{"compound": "cubic diamond (C)", "system": "at 12 GPa", "method": "Tersoff (force field)", "mean atomic volume [Å³/atom]": 5.5, "experiment": "C (Fd-3m) at ambient pressure: volume 5.67 Å³/atom (283 K, diffraction)"}
{"compound": "Co1 Pd2 Si6", "space_group": "I4/mmm", "method": "PET-OMat-S (machine-learned potential)", "mean atomic volume [Å³/atom]": 15.0}
{"compound": "Ag2 K3 O2 Rb3", "space_group": "Pmmm", "method": "MACE-MPA-0 (machine-learned potential)", "mean atomic volume [Å³/atom]": 32.9}
{"compound": "As1 Ge1 Mg1 P1", "space_group": "R3m", "method": "DFT (PBEsol)", "mean atomic volume [Å³/atom]": 23.6}